First-principles data

Cs2Bi2O5 [P1, triclinic], -2.25% strain along the [100] axis, no transverse cell relaxation
functional: evGW0@r²SCAN
calculated smallest direct gap: 3.858 eV

Ti2CN4 [P-3m1]
functional: PET-MAD-S 1.6 (machine-learned potential)
shear modulus (Hill average): 27.99 GPa
Young's modulus (Hill average): 79.85 GPa
elastic constant C11: 205.1 GPa
elastic constant C12: 179.0 GPa
elastic constant C13: 120.6 GPa
elastic constant C33: 400.7 GPa

SrPdGa3 [I4mm, tetragonal]
functional: DFT (PBEsol)
elastic constant C33: 117.7 GPa
elastic constant C44: 34.60 GPa
Drude plasma energy (mean over directions): 5.749 eV
Drude plasma energy (in the basal plane): 6.011 eV
Drude plasma energy (along c): 5.187 eV
resistivity times mean free path, ρλ (mean over directions): 12.02 10⁻¹⁶ Ω m²

MgIn2 [P-62m, hexagonal]
functional: r2SCAN meta-GGA
resistivity from phonons at 300 K (in the basal plane): 15.29 μΩ cm
resistivity from phonons at 300 K (along c): 15.68 μΩ cm
electron-phonon coupling constant λ: 1.037
electrons' mean free path at 300 K: 5.980 nm

Zr2CN4 [P-3m1]
functional: DFT-LDA
remark: without LO-TO splitting
top optical phonon: 2122 cm⁻¹

YHS2 [Pmn21, orthorhombic]
functional: rVV10
energy of formation: -1.49 eV per atom

rock-salt magnesium monoxide
functional: DFT (PBEsol)
bulk modulus: 161 GPa
experiment: bulk modulus = 164 GPa

Cs2KIrH6 [Fm-3m]
functional: MACE-MPA-0 (machine-learned potential)
lowest optical phonon at the zone centre (negative if imaginary): 67.28 cm⁻¹

Sc4As3Te [Cmmm, orthorhombic]
functional: r²SCAN+rVV10
remark: doubtful: it includes the strain energy of another functional's geometry
energy of formation: -1.57 eV per atom

CaCu3B [P-6m2, hexagonal]
functional: vdW-DF-C09
volume: 13.8 Å³ per atom

TaV2MoO6 [R3, rhombohedral], under 7.5 GPa pressure
functional: vdW-DF-cx
remark: doubtful: it relaxed to a cell whose proportions differ from the given one's by over 8%
net moment: 0.30 μB per atom

Mg2SiO4 (dimagnesium silicate) [P-3m1, trigonal], ε_biax = +1% in the (0001) plane
functional: DFT (PBEsol)
lowest optical phonon at the zone centre (negative if imaginary): 149.1 cm⁻¹
mean lattice thermal conductivity at 300 K: 6.733 W/(m K)
lattice thermal conductivity across the c axis at 300 K: 4.456 W/(m K)
lattice thermal conductivity along the c axis at 300 K: 11.29 W/(m K)
mean lattice thermal conductivity at 300 K with a single isotope of each element: 6.838 W/(m K)
experiment: unstrained Mg2SiO4 (forsterite, Pnma): thermal conductivity = 3 W/(m K) (ceramic, approximate typical value), thermal conductivity = 5.12 W/(m K) (average over directions), thermal conductivity = 5.12 W/(m K)